cubic Cs1 Na1 O6 Ta2 (space group Fm-3m, no. 225) / DFT-PBEsol / frequency of the lowest Γ-point optical mode (negative values denote imaginary frequencies): -106.4 cm⁻¹ / relative permittivity εr (electronic contribution, averaged over directions): 5.858 / zero-frequency electronic refractive index (directional average): 2.420 / ne − no: 0.000
tetragonal Al2 Co1 Fe1 Mn2 (space group I4/mmm, no. 139) / BLYP / mean density of states in a window of roughly ±0.4 eV centred on EF: 1.034 states/eV per atom / spin polarization near EF: -35.18 % / highest spin magnetic moment among all atomic sites: 2.599 μ_B
orthorhombic C1 Li1 N1 O1 (space group Cmcm, no. 63) / DFT-r2SCAN (remark: doubtful: two programs disagree under PBEsol) / static εr: 12.0
orthorhombic Mo1 Nb3 (space group Immm, no. 71) / DFT-HSE06 / bulk modulus: 203 GPa [experiment: Nb0.75Mo0.25 (alloy, Im-3m): bulk modulus = 188.8 GPa (298 K, ultrasonic pulse superposition)]
tetragonal YSi2, +1% biaxial strain in the (001) plane / DFT-PBEsol / volume: 18.8 A^3/atom [experiment: unstrained YSi2 (P6/mmm): volume = 17.71 Å³/atom (diffraction)]
hexagonal As1 B1 Ga1 N1 (space group P-6m2, no. 187), -1% biaxial strain in the (0001) plane / rev-vdW-DF2 (remark: without LO-TO splitting) / ω_max(Γ): 942 cm⁻¹
hexagonal Cu1 Ga1 Hf1 (space group P-6m2, no. 187), on the lattice of HfAuGa / PET-OMat-S (machine-learned potential) / maximum phonon frequency at Γ (simulation cell): 187.0 cm⁻¹
rhombohedral Nb4 S1 Se7 (space group R3m, no. 160) / HSE06+D3(BJ) / ΔHf: -1.01 eV/atom